DFT results

formula	symmetry	system	measured	functional	remark	result
rhombohedral GeBiSbTe4	R-3m, rhombohedral	-	-	rVV10	-	directionally averaged hole effective mass (harmonic mean) 0.083 m_0
RbTlPtI6	F-43m	-	-	DFT (PBEsol)	-	lowest Γ-point phonon frequency excluding acoustic modes (imaginary reported as negative) -35.54 1/cm
rhombohedral MgGeTi2O6	R3, rhombohedral	-3% biaxial strain in the (11-20) plane	-	DFT (PBEsol)	-	directionally averaged hole effective mass (harmonic mean) 6.512 m_0; E_strained − E_unstrained 14.80 meV/atom; mean in-plane stress σ_∥ (positive = tensile) -7.353 GPa
Ru3Ir	Pmm2	-	-	LAK	-	average DOS within approximately ±0.2 eV of the Fermi level 0.849 states/eV per atom
monoclinic silicon dioxide	C2/c, monoclinic	-1.5% uniaxial strain along [100]	unstrained SiO2 (P42/mnm): optical gap = 8.75 eV (single crystal, 290 K, optical absorption threshold)	HSE06@PBE	-	calculated direct gap E_g,dir 7.668 eV
orthorhombic TaTiRu2Co2	Imm2, orthorhombic	-3% biaxial strain in the (010) plane	-	SevenNet-l3i5 (machine-learned potential)	-	E_strained − E_unstrained 21.30 meV/atom; mean in-plane stress σ_∥ (positive = tensile) -8.392 GPa
Mg2SnGeO6	R3	+1% biaxial strain in the (0001) plane	-	DFT (PBE)	-	conduction-band effective mass 0.29 m_0
ScNbSi	Fmmm	-	-	WC	-	average DOS within approximately ±0.2 eV of the Fermi level 0.585 states/eV per atom
tetragonal tantalum(V) oxide	I4/mmm, tetragonal	-	Ta2O5 (orthorhombic): band gap = 4.1 eV	HSE06 hybrid DFT	-	calculated energy band gap 3.14 eV
trigonal PbSi3Ge4	P3m1, trigonal	-3% biaxial strain in the (0001) plane	-	MACE-MPA-0 (machine-learned potential)	-	E_strained − E_unstrained 15.25 meV/atom; mean in-plane stress σ_∥ (positive = tensile) -3.426 GPa
orthorhombic AgInAsCl	I2_12_12_1, orthorhombic	+2% biaxial strain in the (001) plane	-	HSE06@PBE	-	calculated energy band gap 0.94 eV
tetragonal Ni6CuAl	P4/mmm, tetragonal	-	-	DFT (PBEsol)	-	average DOS within approximately ±0.2 eV of the Fermi level 1.084 states/eV per atom; DOS spin polarization near E_F -39.27 %; largest atomic spin magnetic moment 0.418 μB
tetragonal lanthanum silver oxysulfide	P4/nmm, tetragonal	-	-	AM05	-	lowest Γ-point phonon frequency excluding acoustic modes (imaginary reported as negative) 48.70 1/cm
hexagonal platinum silicide	P6_3/mmc, hexagonal	-	-	DFT (PBEsol)	-	average DOS within approximately ±0.2 eV of the Fermi level 0.346 states/eV per atom; mean Fermi velocity ⟨v_F⟩ 9.004 10⁵ m/s; energy difference ΔE with respect to the Pnma phase 106.3 meV/atom
cubic sodium hexafluoroantimonate(V)	Fm-3m, cubic	+1.6% uniaxial strain along [110]	-	DFT (PBEsol)	without LO-TO splitting	highest optical phonon frequency at Γ 628 1/cm
orthorhombic Pb2HfTiO6	Pmm2, orthorhombic	+1% uniaxial strain along [010]	-	DFT (PBEsol)	-	volume 13.4 Å3/atom
VPt3	Pm-3m	-	-	DFT (PBEsol)	-	incompressibility 276 GPa
triclinic SrMnAs2O7	P-1, triclinic	-	-	PBE+U	-	volume 13.8 Å3/atom
trigonal InPN2	P3m1, trigonal	-	-	vdW-DF-C09	-	volume 14.0 Å3/atom
GaSi2	P-3m1	-	-	DFT (PBEsol)	-	volume 15.5 Å3/atom
tetragonal Sr2TiSnO6	P4/mmm, tetragonal	-	-	SevenNet-l3i5 (machine-learned potential)	-	volume 13.1 Å3/atom
wurtzite gallium(III) arsenide	-	+3.6% uniaxial strain along [0001]	GaAs (P63mc): highest zone-centre phonon = 267 cm⁻¹ (nanostructure, Raman scattering at room temperature)	GFN1-xTB (tight binding)	without LO-TO splitting	highest optical phonon frequency at Γ 213 1/cm
trigonal Au2AgIn2	P3m1, trigonal	+4.5% biaxial strain in the (0001) plane, other dimensions held	-	PBE+D3(BJ)	-	mean nearest-neighbor separation 2.969 Å; shortest Au–neighbor distance in the first coordination shell 2.865 Å; longest Au–X distance (X = first-shell neighbor) 3.182 Å
Hf2S3O	P21	-1.6% biaxial strain in the (100) plane	-	HSE06@PBE	-	calculated energy band gap 2.22 eV
NbW3	Cmmm	-3% biaxial strain in the (001) plane	-	MACE-MPA-0 (machine-learned potential)	-	E_strained − E_unstrained 52.03 meV/atom; mean in-plane stress σ_∥ (positive = tensile) -17.85 GPa
tetragonal Pt2AgZn	P4/mmm, tetragonal	-	-	r2SCAN meta-GGA	-	lowest Γ-point phonon frequency excluding acoustic modes (imaginary reported as negative) 69.06 1/cm
In4TeSeS2	-	ultrathin sheet, +2% uniaxial strain in its plane, at right angles to a shortest lattice vector	-	optB86b-vdW	-	calculated energy band gap 1.21 eV
Pd2Ni2GeSi3	Pm	+3% biaxial strain in the (001) plane, other dimensions held	-	PET-OMat-S (machine-learned potential)	-	E_strained − E_unstrained 23.15 meV/atom; mean in-plane stress σ_∥ (positive = tensile) 8.235 GPa
hexagonal Ca3TiCAs2	P-6m2, hexagonal	-	-	SevenNet-l3i5 (machine-learned potential)	doubtful: it relaxed to a cell whose proportions differ from the given one's by over 8%	incompressibility 65 GPa
cubic perovskite strontium ferrate(IV)	-	spins alternating (111) planes	-	DFT (PBE)	-	volume 11.5 Å3/atom
Al2AsSb	R3m	-	-	DFT (PBE)	-	calculated direct gap E_g,dir 0.386 eV
orthorhombic GeSiO4	Cmmm, orthorhombic	+2.4% uniaxial strain along [100]	-	DFT (PBE)	-	lattice parameter along the a axis 6.273 Å; b 6.222 Å; c-axis lattice parameter 2.778 Å; density 5.045 g cm⁻³; mean nearest-neighbor separation 1.837 Å; shortest O–neighbor distance in the first coordination shell 1.798 Å